Compound  Space group  System  Method  Calculated energy band gap [eV]  measured
Cd<sub>2</sub>Hg<sub>2</sub>Te<sub>3</sub>S  P1  -  HSE03  0.56  -
CaIrO<sub>3</sub>  P6<sub>3</sub>22  under 6 GPa  DFT-r2SCAN  0.00  CaIrO3 (post-perovskite, Cmcm) at ambient pressure: band gap = 0.34 eV (resistivity)
Nb<sub>6</sub>MnMg  Pm-3  [111] axis strained uniaxially by -0.8%  DFT-HSE06  0.00  -
Zr2Ru3NiSi2Ge  Amm2  -  DFT-PBEsol  0.00  -